When ZnIn2Te4 (I-4) is calculated with r2SCAN, the volume is 34.3 Å³/atom.

We ran r2SCAN+rVV10 on Na₄HfSe₄ (#137) and found that its volume is 26.8 Å³/atom.

When CaLa₃₁ (#221) is calculated with r2SCAN, the volume is 38.5 Å³/atom.

When NaAgBi (#187) is calculated with r2SCAN, the volume is 25.2 Å³/atom.

We ran r2SCAN on Lu₅Pd₄Si₆ (#12) and found that its volume is 17.9 Å³/atom.

We ran r2SCAN+rVV10 on ZnWN₂ (#186) and found that its volume is 10.5 Å³/atom.

Measurements on Sb4O5Br2 (P21/c) find a volume of 20.61 Å³/atom (293 K, diffraction). When Sb4O5Br2 (P21/c) is calculated with r2SCAN+rVV10, the volume is 20.5 Å³/atom.

We ran r2SCAN+U on Mo₃₁O₄₅(SO₃) (#146) and found that its volume is 12.1 Å³/atom.